Benchmark for LaBi2O4I (P4/mmm)

Lattice constant c: calculated: r2SCAN 9.775 Å | measured: 9.656 Å (diffraction)
Volume: calculated: r2SCAN+D4 19.41 Å³/atom; LDA 18.51 Å³/atom; PBE 20.13 Å³/atom; HSE06 19.51 Å³/atom; MS2 19.31 Å³/atom; r2SCANh 19.52 Å³/atom; MACE-MPA-0 (machine-learned potential) 19.94 Å³/atom; BEEF-vdW 20.47 Å³/atom; r2SCAN+rVV10 19.28 Å³/atom; SevenNet-0 (machine-learned potential) 20.12 Å³/atom; HSE06+D3 18.53 Å³/atom; r2SCAN 19.66 Å³/atom; PBEsol 19.04 Å³/atom; r2SCAN-L 19.68 Å³/atom | measured: 19.32 Å³/atom (diffraction)
Lattice constant a: calculated: r2SCAN 4.008 Å | measured: 4.001 Å (diffraction)